Simulation summary

crystal, symmetry, case, functional, computed band gap [eV], lab value
4H-SnS2, P63mc, +1% uniaxial strain along [11-20], r2SCAN+D3(BJ), 1.48, "unstrained SnS2 (4-layer polytype, P63mc): band gap = 2.22 eV (optical absorption)"
Ge2S3Te, -, "two-dimensional crystal, in-plane strain: +1.6%, biaxial", HSE06, 0.00, -
C14H4Br10, No. 2, -, DD-RSH-CAM, 5.09, -
MgZnPt6, Fm-3m, "-2.4% biaxial strain in the (111) plane, other dimensions held", rVV10, 0.00, -